Computed values

Formula	Space group	System	Theory	Remark	V/N [Å^3/atom]	experiment
In2Al10AsP7Sb4	Cm, no. 8	-	SevenNet-0 (machine-learned potential)	-	24.7	-
B5P2AsSb2	Imm2, no. 44	-	vdW-DF	-	15.5	-
MnSbS2Br	C2/m	-3% biaxial strain in the (001) plane	MACE-MPA-0 (machine-learned potential)	-	23.5	unstrained MnSbS2Br (C2/m): volume = 23.38 Å³/atom (diffraction)
Nb2PtSi2	Immm, no. 71	-	PET-OMat-S (machine-learned potential)	-	15.6	-
CuBi2S3F	P21/m	+1% uniaxial strain along [010]	DFT (PBEsol)	doubtful: the cells may differ in a second way, such as a distortion that only some of them made, so their differences needn't come from the stated change	20.0	-
KVHFBr2	Pmmm, no. 47	-	SevenNet-0 (machine-learned potential)	-	22.7	-
Zr2CoRuSi2	C2/m, no. 12	-	DFT (PBEsol)	-	15.1	-
SrNi3O4	Pm-3n, no. 223	-	rigid-ion Morse (force field)	-	12.4	-
Y4N2STe2	C2/m, no. 12	-	DFT (r2SCAN)	-	24.3	-
Ag3SF2	Immm, no. 71	-	SevenNet-l3i5 (machine-learned potential)	-	16.5	-
AsGaCl6	R-3, no. 148	-	hybrid DFT (HSE06)	-	22.9	-
cyclohexaselenium (Se)	-	at a pressure of 4.5 GPa	PET-OMat-S+D3(BJ) (machine-learned potential)	-	22.2	Se (R-3) at ambient pressure: volume = 27.51 Å³/atom (diffraction)
CaMg2Hf9O3	P-3m1, no. 164	-	DFT (PBEsol)	-	17.7	-
UFeS3	Cmcm	+0.8% uniaxial strain along [001]	DFT (PBEsol)	-	15.9	-
YAgAl	P63/mmc, no. 194	-	DFT (PBEsol)	-	20.9	-
NiCoSn4	I422	-	optB86b-vdW	-	18.5	-
Ta6HfRu	Cmmm, no. 65	-	MACE-MPA-0 (machine-learned potential)	-	17.9	-
Hf2TiRu	P4/mmm, no. 123	(001) biaxial strain, ε = +1.5%	TPSS	-	18.3	-
Mg3Hg3Se4Te2	P3m1	at 2 GPa	PET-MAD-S 1.6 (machine-learned potential)	-	28.9	-
AgLa2O3H	Immm	-	DFT (PBEsol)	-	14.1	-
MoPO4	Cmcm, no. 63	at a pressure of 15 GPa	DFT (r2SCAN)	not the ground state	10.4	-
Ag4Au5Zn	P2/m, no. 10	-	PET-OMat-S (machine-learned potential)	-	17.5	-
Co2Pt2Cu	Imm2	-	EAM (force field)	-	12.6	-
ordered ZnS0.75Te0.25	Pm, no. 6	-	Stillinger-Weber (force field)	-	22.2	-